ScHf3O (Pm-3m, #221) / r2SCAN meta-GGA / net magnetization: 0.00 μ_B/atom
Ba2SnBi2 (Immm, #71) / r²SCAN+rVV10 / hyperbolic bandwidth: 0.00 eV / CIE 1976 a,b chroma: 2 / perceptual lightness L*: 75.5 / CIELAB a*: 1 / b* (yellowness/blueness): -1 / lowest of the three principal plasma energies: 1.74 eV
ordered Zr4.5Ti0.5In (Pmmm, #47) / DFT (PBEsol) / theoretical band gap: 0.00 eV
Ta2Ge (I4/mcm, #140) / r²SCAN+rVV10 / E_f: -0.35 eV/atom
Ta2Sn(110) surface (I4/mmm, #139) / r²SCAN+rVV10 / surface energy γ: 1.99 J m⁻²
tin selenohypodiphosphate (Pc, #7) / derived from AMSET without the carriers' screening of phonons (r²SCAN's bands fitted to HSE06's, with spin-orbit coupling), and from the phonons' Boltzmann equation (r²SCAN+rVV10) / maximum p-type thermoelectric figure of merit at 600 K (κL scaled from 300 K): 0.52
calcium orthogermanate (Imma, #74) / r2SCAN meta-GGA / net magnetization: 0.00 μ_B/atom
Ti3Al2O (P4132), (210) surface / r2SCAN meta-GGA / surface energy γ: 2.14 J m⁻²
TaW2C2 (R-3m, #166) / the bands' velocities (r²SCAN, with PBEsol's spin-orbit correction) / r2SCAN plasma energy including any spin-orbit correction: 5.70 eV
RhCuB (Fdd2), (010) surface / r2SCAN meta-GGA / surface energy γ: 1.92 J m⁻²
spinel cadmium aluminate(331) surface (Fd-3m, #227) / r2SCAN meta-GGA (remark: may be polar) / surface energy γ: 1.62 J m⁻²
PtTe5 (P2/m, #10) / r²SCAN+rVV10 / G: 25 GPa / Young's modulus: 62 GPa
BiSc4Te3 (P63/mmc, #194), NM calculation / r²SCAN+rVV10 / mass per unit volume: 6.22 g cm⁻³ / E_coh: 4.61 eV/atom / DOS at the Fermi level: 0.537 per eV per atom
Na2MgGeO4(110) surface (Pc, #7) / r2SCAN meta-GGA (remark: may be polar) / surface energy γ: 0.94 J m⁻²
AgGa2AsSe2 (I-4m2, #119) / r²SCAN+rVV10 / mass per unit volume: 5.57 g cm⁻³ / decomposition energy ΔEd (compound minus competing phases): 24 meV atom⁻¹ / E_coh: 3.42 eV/atom
ZrTa2C2 (Immm, #71) / r2SCAN meta-GGA / mass per unit volume: 11.36 g cm⁻³ / decomposition energy ΔEd (compound minus competing phases): 50 meV atom⁻¹ / E_coh: 8.14 eV/atom / DOS at the Fermi level: 0.29 per eV per atom
calcite-type iron borate / r²SCAN+U / E_f: -2.19 eV/atom
pyrite-type palladium diantimonide / r²SCAN+rVV10 / V/N: 22.8 A^3/atom [experiment: volume = 22.51 Å³/atom (diffraction)]
A15 V3Sb (Pm-3n) / r2SCAN meta-GGA / mass per unit volume: 7.73 g cm⁻³ / decomposition energy ΔEd (compound minus competing phases): -70 meV atom⁻¹ / E_coh: 4.42 eV/atom / DOS at the Fermi level: 0.42 per eV per atom
Sr2FeAl3O8 (P21, #4) / r²SCAN+U, with HSE06's ε∞ / static relative permittivity: 8.9
RbMn6O12 (P-1, #2) / r2SCAN meta-GGA / mass per unit volume: 4.84 g cm⁻³ / decomposition energy ΔEd (compound minus competing phases): -7 meV atom⁻¹ / E_coh: 4.94 eV/atom
Rb2VF5 (P4/mmm, #123) / r2SCAN meta-GGA / site magnetic moment (max.): 1.51 Bohr magnetons / saturation magnetization: 0.00 T / E(lowest non-FM order) − E(FM): -17 meV per magnetic atom
wurtzite-derived Zn2PN3, temperature: 300, mass of: P, mass: 50.9 / Boltzmann equation in r²SCAN, with P's mass set to 50.9 / average lattice thermal conductivity at 300 K (BTE, r2SCAN) with the atomic mass of one element changed: 30.14 W/m-K / phonon thermal conductivity κph in the highest-κ direction at 300 K, from the Boltzmann equation with r2SCAN and a modified mass for one element: 33.05 W/m-K / κ_lat along the lowest-conductivity axis (T = 300 K, BTE, r²SCAN, mass of one atomic species changed): 27.63 W/m-K / κL,max/κL,min at 300 K (r²SCAN, BTE, mass of one element modified): 1.20 / mean phonon thermal conductivity of the isotopically pure crystal at 300 K from the Boltzmann transport equation in r2SCAN, with the mass of one element altered: 31.35 W/m-K / mean relative phonon linewidth at 300 K (BTE, r2SCAN, one element's mass changed): 1.17 %
Y9In3N2 (P-3m1, #164) / r2SCAN meta-GGA / G: 44 GPa / Young's modulus: 109 GPa
langasite-type BTGS / r2SCAN meta-GGA / electronic dielectric permittivity εel (r2SCAN meta-GGA): 3.31
ordered AlAs0.5P0.5 (R3m, #160) / r2SCAN meta-GGA / V/N: 21.7 A^3/atom
ordered RuSe0.5S1.5 (R-3, #148) / r²SCAN+rVV10 / mass per unit volume: 6.73 g cm⁻³ / decomposition energy ΔEd (compound minus competing phases): 45 meV atom⁻¹ / E_coh: 4.87 eV/atom
TiGeO4 (Cmmm, #65) / Boltzmann equation in r²SCAN / wave-like tunneling fraction of the lattice thermal conductivity at 300 K from the Boltzmann transport equation with r2SCAN: 2.56 % / lattice thermal conductivity anisotropy ratio κ_max/κ_min at 300 K (BTE, r2SCAN): 2.18 / smallest principal value of the lattice thermal conductivity tensor at 300 K from the Boltzmann transport equation with r²SCAN: 12.69 W/m-K / ⟨Γ/ω⟩ (phonon BTE, r2SCAN, 300 K): 2.34 % / lattice thermal conductivity (κxx + κyy + κzz)/3 at 300 K (r2SCAN, BTE): 18.85 W/m-K / r2SCAN orientationally averaged lattice thermal conductivity κ_lat for 20 nm grains at 300 K: 8.57 W/m-K
Hf3CN2 (Immm) / the Boltzmann equation for a metal (r²SCAN, scaled by Ziman's formula, with PBEsol's spin-orbit correction) / phonon-limited resistivity at 77 K from the Ziman formula (r2SCAN, including any spin-orbit correction): 1.38 uOhm cm
tavorite-type vanadium fluorophosphate / r²SCAN+U / mass per unit volume: 3.38 g cm⁻³ / decomposition energy ΔEd (compound minus competing phases): -3 meV atom⁻¹
RbGdSe2 (R-3m) / r2SCAN meta-GGA / net magnetization: 0.00 μ_B/atom
Ga4C3(0001) surface (R-3m, #166) / r2SCAN meta-GGA / ionization potential (IP): 3.50 eV